Calculated properties

r²SCAN+rVV10 gives the Fe-Co-Pt compound FeCoPt2 [P4/mmm, tetragonal] a ρ_calc of 15.52 g/cc, an energy above the convex hull of competing phases of -26 meV per atom, an atomisation energy per atom of 5.83 eV atom⁻¹ and a total DOS at the Fermi energy of 0.41 per eV per atom.

r²SCAN+U predicts that MgMnO3 ilmenite has a ρ_calc of 4.37 g/cc and an energy above the convex hull of competing phases of -13 meV per atom.

r²SCAN gives the Hf-Co-Be compound Hf6CoBe2 [Immm, orthorhombic] a highest magnetic moment on any atom of 1.04 Bohr magnetons, a saturation magnetisation μ_0M_s of 0.00 T, a Fermi-level spin polarization magnitude of 0.0 % and an energy advantage of parallel spin alignment over the best alternative arrangement of -10 meV per magnetic atom.

r²SCAN predicts that HgBe2O3 [Cmmm] has a volume of 10.9 Å³/atom.

HSE06 predicts that indium aluminum antimonide (InAlSb2) [I-42d, tetragonal] has a theoretical VBM–CBM gap of 1.24 eV.

r²SCAN+U gives barium manganese chloride (Ba2MnCl6) [Fm-3m, cubic] a theoretical VBM–CBM gap of 3.12 eV.

When Ba(OH)2(H2O) (phase not stated) is measured, the formation enthalpy is -299 kcal/mol (298 K). r²SCAN+rVV10 predicts that Ba(OH)2·H2O [Cm] has a formation energy from the elements of -1.63 eV atom⁻¹.

HSE06 predicts that KHoS2 [R-3m] (remark: 4f levels left out) has a theoretical VBM–CBM gap of 3.15 eV.

r²SCAN predicts that Cu3WO6 [P1] has a highest magnetic moment on any atom of 0.64 Bohr magnetons, a saturation magnetisation μ_0M_s of 0.00 T and an energy advantage of parallel spin alignment over the best alternative arrangement of -11 meV per magnetic atom.

HSE06 predicts that barium lutetium niobium oxide (Ba2LuNbO6) [I4/m, tetragonal] has a theoretical E_g^dir of 4.64 eV and a ρ_calc of 7.22 g/cc.

GGA-PBE gives barium erbium niobium oxide (Ba2ErNbO6) [I4/m, tetragonal] (remark: 4f moments left out) a net spin moment of 0.00 μB/atom.

As measured, LiOH (tetragonal, P4/nmm) has a formation enthalpy of -484.9 kJ/mol (298 K). r²SCAN+rVV10 predicts that LiOH [Cc, monoclinic] has a formation energy from the elements of -1.58 eV atom⁻¹.

r²SCAN predicts that the La-Ni-Al compound LaNiAl2 [Pmma, orthorhombic] has a ρ_calc of 5.32 g/cc, an atomisation energy per atom of 4.51 eV atom⁻¹ and a total DOS at the Fermi energy of 0.746 per eV per atom.

HSE06 gives cubic double perovskite NaBa2OsO6 a formation energy from the elements of -1.95 eV atom⁻¹.

r²SCAN predicts that the Ho-In compound Ho5In3 [I422, tetragonal] has a ρ_calc of 8.67 g/cc, an energy above the convex hull of competing phases of 42 meV per atom and a total DOS at the Fermi energy of 0.76 per eV per atom.

r²SCAN gives beryllium chromium nitride (Be4Cr3N7) [R3, rhombohedral] a volume of 8.9 Å³/atom.

HSE06 predicts that BaAu2F4 [P4/mmm] has a theoretical E_g^dir of 2.54 eV.

GGA-PBE gives nickel manganese iron oxide (NiMnFe2O6) [R3, rhombohedral] a net spin moment of 0.50 μB/atom.

In experiments on LaAuGe (P63mc), the volume is 23.45 Å³/atom (diffraction). r²SCAN predicts that lanthanum gold germanide (LaAuGe) [P-6m2, hexagonal] has a volume of 24.1 Å³/atom.

HSE06 gives SnSb2Te4 [R-3m, rhombohedral] a theoretical E_g^dir of 0.27 eV.

r²SCAN predicts that Ba2TaBN4 [I-4, tetragonal] has a volume of 15.2 Å³/atom.

r²SCAN predicts that calcium aluminum silicide (CaAlSi) [P63/mmc, hexagonal] has a ρ_calc of 2.36 g/cc, an energy above the convex hull of competing phases of 18 meV per atom, an atomisation energy per atom of 3.87 eV atom⁻¹ and a total DOS at the Fermi energy of 0.34 per eV per atom.

r²SCAN+rVV10 predicts that palladium platinum chloride (PdPt2Cl6) [C2/m, monoclinic] has a volume of 23.1 Å³/atom.

r²SCANh predicts that strontium titanium tin oxide (Sr2TiSnO6) [Fm-3m, cubic] has a formation energy from the elements of -2.96 eV atom⁻¹.